DFT results

MgNb2O6 (magnesium niobate) (No. 12) by HLE16 (remark: doubtful) => electron effective mass 1.85 m_e
Ta2HfSi6 (No. 21) by MS-B86bl => N(E) within ~0.2 eV of EF 0.207 states/eV per atom
NiIn2SnBi (No. 156) by LDA (VWN) => N(E) within ~0.2 eV of EF 0.508 states/eV per atom
Y3Mg2Al (No. 123) by PBEsol => in-plane ρλ product 16.07 10⁻¹⁶ Ω m², ρλ along the c-axis 19.66 10⁻¹⁶ Ω m², polycrystalline Poisson's ratio ν (Hill average) 0.263, vL (polycrystal) 4.858 km/s, shear sound speed (polycrystalline) 2.754 km/s, elastic Debye temperature θD 311.0 K
LiHfRhPb (No. 216) by PET-OMAD-S+D3(BJ) (machine-learned potential) => lowest zone-center optical phonon frequency (negative if imaginary) 135.3 cm-1
Mg4GeSn (No. 166) by r2SCAN => elastic stiffness c33 111.4 GPa, elastic stiffness c44 41.86 GPa, polycrystalline Poisson's ratio ν (Hill average) 0.180, vL (polycrystal) 5.596 km/s, shear sound speed (polycrystalline) 3.494 km/s, elastic Debye temperature θD 400.1 K
V4GaGe (No. 123), (001) biaxial strain, ε∥ = +2%, ε⊥ = 0 by r2SCAN => mean nearest-neighbor separation 2.618 angstrom, minimum first-shell coordination distance d_min of V 2.591 angstrom, largest V–ligand distance in the first coordination shell 3.216 angstrom
Ga3AlN4 (Amm2), +3% uniaxial strain along [001] by r2SCAN => cell length a 3.131 angstrom, cell length b 6.262 angstrom, c 9.203 angstrom, volumetric mass density 5.377 g cm⁻³, mean nearest-neighbor separation 1.924 angstrom, minimum first-shell coordination distance d_min of Al 1.901 angstrom
RuSn2 (I4/mcm) by PBEsol => N(E) within ~0.4 eV of EF 0.651 states/eV per atom
HfV2In4 (No. 139) by HSE06 (remark: without LO-TO splitting) => highest optical phonon frequency at Γ 268 cm-1
In2Ge2Ga2Te5Se (No. 38) by PBEsol => volumetric mass density 6.563 g cm⁻³, mean nearest-neighbor separation 2.857 angstrom, cell length a 5.931 angstrom, cell length b 5.916 angstrom, c 17.76 angstrom, average distance d_avg from Te to the 5 nearest atoms 2.955 angstrom
CdZn3O4 (No. 38) by AM05 => computed lowest direct band-gap energy E_dir 0.386 eV; vs observed: CdZn3O4 (alloy, P63mc): band gap 2.46 eV (film, near-band-edge luminescence)
Sr2Ir2AlSi (No. 99) by LDA => cell volume per atom 22.2 Å^3/atom
Y2ScIn2 (Immm) by r2SCAN => formation enthalpy -0.51 eV atom⁻¹
CuHg2AlS4 (No. 121) by HSE06 => formation enthalpy -0.60 eV atom⁻¹
Ga6As5Sb (No. 115) by B3PW91 => computed VBM–CBM gap 1.28 eV
Cd3Zn2SSe4 (No. 160) by PBEsol => orientationally averaged effective hole mass (harmonic average) 0.223 m_e
B3P2Sb (No. 156) by r2SCAN => cell length a 3.387 angstrom, c 16.63 angstrom, volumetric mass density 4.347 g cm⁻³, mean nearest-neighbor separation 2.010 angstrom
rocksaline MgMoN2, ε_[0001] = -2%, uniaxial by PBEsol (remark: without LO-TO splitting) => highest optical phonon frequency at Γ 799 cm-1
NaPtPS4 (No. 140) by MACE-MPA-0 (machine-learned potential) => formation enthalpy -0.54 eV atom⁻¹
LuZrN2 (R-3m) by MACE-MPA-0 (machine-learned potential) => Voigt–Reuss–Hill shear modulus 161.6 GPa, Young's modulus (Voigt–Reuss–Hill average) 387.0 GPa, elastic stiffness c11 430.0 GPa, elastic stiffness c12 105.8 GPa, elastic stiffness c13 106.8 GPa, elastic stiffness c33 421.7 GPa
CdPbSe2 (No. 12) by HSE06 => computed VBM–CBM gap 0.71 eV
FeCo2Ge (No. 123) by PBEsol => N(E) within ~0.4 eV of EF 0.891 states/eV per atom, near-EF spin polarization -56.59 %, maximum phonon frequency at Γ (simulation cell) 296.9 cm-1, largest local magnetic moment (spin contribution) 2.744 Bohr magnetons
NiNbTe (P3m1), on the lattice of NiSbTe by r2SCAN+rVV10 => net magnetic moment μ 0.33 μB per atom